First-principles data

Ga5SbAs4 in R3m | PET-OMat-S (machine-learned potential) | elastic constant C44: 32.08 GPa | Poisson's ratio (Hill average): 0.236 | Vickers hardness (empirical estimate): 5.365 GPa | longitudinal speed of sound in a polycrystal: 4.487 km/s | transverse speed of sound in a polycrystal: 2.638 km/s | elastic Debye temperature: 297.5 K
HfTi in Pmm2 | PBE (remark: doubtful: it includes the strain energy of another functional's geometry) | formation energy: 0.0 eV/atom
Ge2Si in P3m1, +1% [11-20] uniaxial strain | r2SCAN | volume: 22 Å³/atom
TiZrSiGe in Pm | LAK | density of states within about 0.2 eV of the Fermi level: 0.258 states/eV per atom
Mo5WN6 in P-3m1, +6.75% [0001]/[11-20] shear strain | PBE | mean distance to the nearest neighbour: 2.118 Å | shortest distance from W to its first shell of neighbours: 2.122 Å | longest distance from W to its first shell of neighbours: 2.242 Å
AlLaCaO4 in I4mm | PBE | electron effective mass: 0.69 m_e
CaCl2-type calcium dibromide in Pnnm | LDA | calculated smallest direct gap: 4.189 eV
NiAs-type SnAu | RPBE | volume: 25 Å³/atom [experimental value: volume = 22.35 Å³/atom (diffraction)]